Within PBE, PdAu4Cu3Sn4 in C2/m (-1.2% uniaxial strain along [001]) is found to have a density of states within about 0.4 eV of the Fermi level of 0.337 states/eV per atom. In experiments on CsMnP (P4/nmm), the volume is 26.67 Å³/atom (diffraction). Within PBEsol, CsMnP in P4/nmm (spins alternating (110) planes) is found to have a volume of 30.8 Å³/atom. Within PBEsol, LaY in P63/mmc (at 4 GPa) is found to have a volume of 30.1 Å³/atom. rhombohedral Mg2PbZnTe4 (magnesium lead zinc telluride) in R3m was studied in PBE, where its hole mass (harmonic mean over directions) equals 0.937 m_e. rock-salt PSn in Fm-3m was studied in PET-OMAD-S (machine-learned potential), where its shear modulus (Hill average) equals 43.33 GPa, its Young's modulus (Hill average) equals 109.7 GPa, its elastic constant C11 equals 175.2 GPa, its elastic constant C12 equals 29.45 GPa, its elastic constant C44 equals 30.16 GPa and its Poisson's ratio (Hill average) equals 0.266. Hg2STe in P3m1 (+1% uniaxial strain along [0001]) was studied in PBEsol, where its mean transverse strain equals -0.327 %. monoclinic CHfNZr in Cm (+1% (010) biaxial strain) was studied in LAK, where its density of states within about 0.2 eV of the Fermi level equals 0.226 states/eV per atom. Within PBE, a sheet of S2TaTe2Ti is found to have a work function of 4.76 eV. Within WC, trigonal Ga3LiNa2S3Se3 in P31c (remark: doubtful: it includes the strain energy of another functional's geometry) is found to have an energy of formation of -0.81 eV/atom. Ti4Al3Ru in Im-3m was studied in PET-OMat-S (machine-learned potential) (remark: doubtful: the cell is unstable against strain in DFT), where its elastic constant C11 equals 112.1 GPa, its elastic constant C12 equals 133.2 GPa and its elastic constant C44 equals 83.63 GPa. When NiSi2 (cubic, Fm-3m) at ambient pressure is measured, the density is 4.83 g/cm³ (298 K). When NiSi2 (fluorite, Fm-3m) at ambient pressure is measured, a = 5.39 Å. fluorite-type NiSi2 (at p = 4 GPa) was studied in PBE, where its lattice constant a equals 5.397 Å, its density equals 4.853 g/cm³, its mean distance to the nearest neighbour equals 2.337 Å, its shortest distance from Si to its first shell of neighbours equals 2.337 Å, its longest distance from Si to its first shell of neighbours equals 2.337 Å and its change in volume equals -2.594 %. fcc CrH2 was studied in PBE (remark: not the ground state), where its density of states within about 0.2 eV of the Fermi level equals 0.561 states/eV per atom, its mean Fermi velocity equals 3.309 10⁵ m/s, its spin polarisation near the Fermi level equals 21.07 %, its shear modulus (Hill average) equals 101.2 GPa, its Young's modulus (Hill average) equals 253.8 GPa and its elastic constant C11 equals 307.6 GPa.